We ran vdW-DF3-opt1 on TiPtS3Se (Cm) and found that its mean atomic volume is 19.2 Å3/atom. We ran SevenNet-0 (machine-learned potential) on tetragonal Zn2PBr (I-42d, No. 122) and found that its mean atomic volume is 24.9 Å3/atom. When tetragonal Hf5N4 (I4/m, No. 87) is calculated with GGA-PBEsol, the mean atomic volume is 12.6 Å3/atom. We ran SOGGA11 on SiO2 (I41/amd) and found that its mean atomic volume is 8.6 Å3/atom. As measured, SiO2 (P3121) has a volume of 12.56 Å³/atom (diffraction). When ZrTa6W (Pm-3) is calculated with PET-MAD-S 1.6 (machine-learned potential), the mean atomic volume is 18.5 Å3/atom. We ran GGA-PBEsol on rhombohedral InGaZnO4 (R3m, No. 160) and found that its mean atomic volume is 11.7 Å3/atom. We ran r²SCAN on trigonal Fe2Co (P-3m1, No. 164) and found that its mean atomic volume is 11.4 Å3/atom. We ran MACE-MPA-0+D3(BJ) (machine-learned potential) on trigonal Ca6S2OCl6 (P-31m, No. 162) and found that its mean atomic volume is 23.8 Å3/atom. We ran r²SCAN on orthorhombic Li2TaVS4 (Amm2, No. 38) and found that its mean atomic volume is 15.1 Å3/atom. We ran PET-OMat-S (machine-learned potential) on Ni6Zn2C (Fm-3m) and found that its mean atomic volume is 10.8 Å3/atom. When corundum-type Ti2O3 (R-3c, No. 167) is calculated with SevenNet-l3i5 (machine-learned potential), the mean atomic volume is 10.6 Å3/atom. In the lab, it shows a volume of 10.44 Å³/atom (diffraction). We ran SevenNet-0 (machine-learned potential) on rock-salt CaSe (Fm-3m) and found that its mean atomic volume is 26.5 Å3/atom.